Computed values

1. Bi3 Sb1 Se2 Te4 in R3m: evGW0@r2SCAN calculated lowest direct band-gap energy E_dir 0.802 eV
2. Mg1 S3 Te2 Zn4 in Imm2: vdW-DF3-opt1 calculated lowest direct band-gap energy E_dir 1.007 eV
3. Se2 Te1 in C2/m, -1.5% biaxial strain in the (100) plane: HSE06+D3(BJ) calculated lowest direct band-gap energy E_dir 1.657 eV, strain energy per atom 3.445 meV per atom, ⟨σ_∥⟩ (tension positive) -1.260 GPa
4. Al2 Ba1 Se2 Te2 in Cccm, -1% uniaxial strain along [100]: DFT-HSE06 calculated lowest direct band-gap energy E_dir 3.394 eV
5. Cu1 Na5 O4 in C2/m: DFT-HSE06 calculated lowest direct band-gap energy E_dir 2.489 eV
6. RbAuC2 in P4/mmm, on the lattice of KAuC2: TM calculated lowest direct band-gap energy E_dir 1.843 eV
7. Sr3Sc2O5Se in P4/mmm: B3PW91 calculated lowest direct band-gap energy E_dir 4.659 eV
8. Si1 Sn1 in I2_12_12_1: DFT-HSE06 calculated lowest direct band-gap energy E_dir 0.787 eV
9. CaMg2Te3 in Immm: evGW0@r2SCAN (remark: doubtful: differences from other cells or methods may come from unequal k-meshes, smearings or other settings) calculated lowest direct band-gap energy E_dir 2.731 eV
10. Ga3 In1 Se1 Te3 in P3m1, -1.5% biaxial strain in the (0001) plane: DFT (LDA) calculated lowest direct band-gap energy E_dir 0.710 eV
11. Ag2 As1 O6 Ta1 in P-1: HISS calculated lowest direct band-gap energy E_dir 4.261 eV
12. Cd1 Mg3 Te4 in R3m: DFT-PBEsol calculated lowest direct band-gap energy E_dir 1.594 eV; vs observed: Cd1 Mg3 Te4 (alloy, F-43m): band gap 2.8 eV (film)
13. Cs1 Lu1 O2 in P6_3/mmc, on the lattice of RbLuO2: TASK calculated lowest direct band-gap energy E_dir 4.396 eV
14. tellurium(IV) oxide in Fdd2, +4.5% shear strain between [100] and [010]: DFT-r2SCAN calculated lowest direct band-gap energy E_dir 4.227 eV; vs observed: unstrained TeO2 (alpha-TeO2 (paratellurite), P41212): smallest direct gap 3.79 eV (powder, diffuse reflectance spectroscopy)
15. GeBi2Te4 in R-3m, -1.5% uniaxial strain along [0001], other dimensions held: DFT-HSE06 calculated lowest direct band-gap energy E_dir 0.942 eV; vs observed: unstrained GeBi2Te4 (R-3m): band gap 0.2 eV
16. Ga1 O2 S1 Sb1 in P4mm: DD-PBE0 calculated lowest direct band-gap energy E_dir 3.196 eV
17. Ag1 Br2 Cl4 Fr2 Y1 in I4/mmm: DFT-PBEsol calculated lowest direct band-gap energy E_dir 3.852 eV
18. MgPb4Se2Te3 in R3m: OFR2 calculated lowest direct band-gap energy E_dir 1.028 eV
19. Ga1 O2 Se1 Y1 in P4mm: DFT-PBEsol calculated lowest direct band-gap energy E_dir 0.998 eV
20. Hg2 Pb2 Se3 Te1 in R3m: DFT-HSE06 calculated lowest direct band-gap energy E_dir 1.107 eV
21. Sb2 Se2 Te1 in R-3m: HSE06+D3(BJ) calculated lowest direct band-gap energy E_dir 0.544 eV
22. Ag3 Bi1 O6 Tl2 in C2/m: PBE0-1/3+SOC calculated lowest direct band-gap energy E_dir 3.728 eV
23. Al3 As1 Sb2 in I-4m2, -1.2% biaxial strain in the (001) plane: DFT-HSE06 calculated lowest direct band-gap energy E_dir 1.618 eV
24. CuPt-type InAlP2, at 1 GPa: DFT-HSE06 calculated lowest direct band-gap energy E_dir 2.504 eV; vs observed: In0.5Al0.5P (zincblende random alloy, F-43m): smallest direct gap 2.6 eV (film, low-temperature optical absorption)